## (110)-oriented tetragonal ordered TiIn0.8Ga0.2 surface in P4/mmm, No. 123, 4.1 Å slab
HSE results
calculated band gap: 0.00 eV

## Au2AgZn, (110) film, about 10 Å thick, with In for the outermost Ag
HSE03 results
calculated band gap: 0.00 eV

## Pb2Cd2Sn4Te7S in Cm
GGA-PBEsol results
calculated band gap: 0.00 eV

## (001)-oriented alpha-BaCu2Se2 surface, 21.3 Å slab
HSE12s results
calculated band gap: 1.72 eV
experimental value: bulk BaCu2Se2 (Pnma): band gap = 1.63 eV (diffuse reflectance)

## Y6Al2O in Fm-3m, (111) surface, 21.8 Å film
HSE results
calculated band gap: 0.00 eV

## (100)-oriented orthorhombic ordered Sn0.4Ge0.6Se0.2Te0.8 surface in Imm2, No. 44, 8.4 Å slab
HSE12s results
calculated band gap: 0.60 eV

## Ti4CoBi2 in I4/mcm, (101) surface, 4.4 Å film
HSE results
remark: doubtful
calculated band gap: 0.28 eV

## (010)-oriented CuMoO4-III surface in P-1, No. 2, 4.8 Å slab
r²SCAN results
remark: not the ground state
calculated band gap: 0.93 eV

## monoclinic ordered Hg0.75Zn0.25S in Cm, No. 8
HISS+SOC results
calculated band gap: 1.30 eV

## Cu4Sb4Se3STe4 in Pm
HSE06+D3(BJ) results
calculated band gap: 0.84 eV

## LaYRuCu in F-43m
HSE results
calculated band gap: 0.00 eV

## (10-10)-oriented hexagonal WNi2 surface in P6/mmm, No. 191, 7.0 Å slab
HSE results
calculated band gap: 0.00 eV

## rhombohedral SrGeH6 in R-3m, No. 166
revM06 results
calculated band gap: 3.23 eV

## Sc2AlN3 in I4/mmm
DD-r²SCANH results
calculated band gap: 1.44 eV

## tetragonal Mg3Pd2In in P4/mmm, No. 123
HISS results
calculated band gap: 0.00 eV

## PbCdOCl2 in P21/c, (001) surface, 8.9 Å film
HSEsol results
calculated band gap: 3.61 eV

## (110)-oriented cubic AuSnBi surface in F-43m, No. 216, 12.1 Å slab
r²SCAN results
calculated band gap: 0.00 eV

## (010)-oriented orthorhombic Sr2CaIr surface in Pnma, No. 62, 14.5 Å slab
HSE results
calculated band gap: 0.00 eV

## (110)-oriented orthorhombic Y3AlN surface in Cmcm, No. 63, 13.6 Å slab
HSEsol results
calculated band gap: 0.00 eV

## Ba2SrWO6 in C2/m
HSE results
calculated band gap: 4.35 eV

## MgCdIr2Rh2Al2 in P-4m2
LAK results
calculated band gap: 0.00 eV

## Hf2NbSnS8 in P2/m
TM results
calculated band gap: 0.00 eV

## (010)-oriented monoclinic SrTeF6 surface in C2/m, No. 12, 9.5 Å slab
HSE results
calculated band gap: 4.47 eV

## YScRuAg in P4mm, (110) surface, 7.0 Å film
TASK results
calculated band gap: 0.00 eV

## tetragonal Ni3RhAg2Cu6 in I4mm, No. 107
HSE results
calculated band gap: 0.00 eV

## monoclinic Ca3Ni2Ga4 in C2/m, No. 12
HSE results
calculated band gap: 0.00 eV

## (110)-oriented cubic ZrCu2Zn surface in Fm-3m, No. 225, 6.5 Å slab
HSE12s results
calculated band gap: 0.00 eV

## (100)-oriented tetragonal Tl2HgSnTe4 surface in I-42m, No. 121, 4.2 Å slab
mBEEF results
calculated band gap: 0.81 eV

## Sc3SiSe, thin film exposing the (100) face, about 15 Å thick, orientation given in the ordered crystal's axes, with gallium in place of the outermost scandium
GGA-PBEsol results
calculated band gap: 0.00 eV

## monoclinic ordered GaSe0.75S0.25 in Cm, No. 8
GW (G₀W₀@PBEsol) results
calculated band gap: 1.69 eV

## (110)-oriented tetragonal Co4Ni surface in I4/m, No. 87, 7.7 Å slab
vdW-DF-C09 results
calculated band gap: 0.00 eV

## triclinic CdHg3Mg2O6 in P1, No. 1
revTPSS results
calculated band gap: 0.00 eV